Q: What does r²SCAN+rVV10 give for Mo2Re2S3Te5 (P3m1, No. 156) (under 0.5 GPa pressure)?
A: The volume per atom is 22.3 Å³/atom.

Task: estimate the PBEsol result for Cu2SiSe4 (I-42m, No. 121).
Answer: volume per atom 21.2 Å³/atom

Task: estimate the HSE06 result for BaHfSb2O8 (C2/m, No. 12) (under biaxial strain of +1.5% in the (001) plane).
Answer: volume per atom 17.9 Å³/atom

Task: estimate the rev-vdW-DF2 result for Cd3SiS2F6 (P-3m1, No. 164).
Answer: volume per atom 16.9 Å³/atom

Task: estimate the PBEsol result for MgAg2SnTe3Se (Ama2, No. 40).
Answer: volume per atom 31.1 Å³/atom

Q: What does OFR2 give for NbMnPd6 (P4/mmm, No. 123)?
A: The volume per atom is 14.8 Å³/atom.

Q: What does PBEsol give for Sc2HfAs3 (I4/mmm, No. 139)?
A: The volume per atom is 19.6 Å³/atom.

Q: What does PET-OMat-S (machine-learned potential) give for Pt6Cu8SnPb (P-1) (-1.5% biaxial strain in the (001) plane)?
A: The volume per atom is 14.5 Å³/atom.

Task: estimate the PBEsol result for TaNb10 (C2/m, No. 12) (under biaxial strain of +0.5% in the (001) plane).
Answer: volume per atom 17.5 Å³/atom

Q: What does BEEF-vdW give for Nb2Re2S5Te3 (P3m1, No. 156) (under biaxial strain of -1% in the (0001) plane)?
A: The volume per atom is 21.5 Å³/atom.

Task: estimate the GFN1-xTB (tight binding) result for CaTi2O4 (Cmcm, No. 63).
Answer: volume per atom 7.5 Å³/atom
Experimentally, it has a volume of 10.87 Å³/atom (diffraction).

Q: What does PET-OMAD-S+D3(BJ) (machine-learned potential) give for CI3F3Si (C2/m, No. 12) (under 4.5 GPa pressure)?
A: The volume per atom is 21.1 Å³/atom.

Task: estimate the PBEsol result for ZrRhAl5 (P4/mmm) (-1.6% biaxial strain in the (100) plane).
Answer: volume per atom 16.3 Å³/atom

Task: estimate the r²SCAN+D3(BJ) result for C6H8FNSe2 (P41) (remark: doubtful: the cell isn't fully relaxed).
Answer: volume per atom 10.3 Å³/atom

Task: estimate the MACE-MPA-0 (machine-learned potential) result for Sc3Sb2Te (C2/c, No. 15).
Answer: volume per atom 25.7 Å³/atom

Task: estimate the MACE-MPA-0 (machine-learned potential) result for Ge2STe (R3m, No. 160).
Answer: volume per atom 24.7 Å³/atom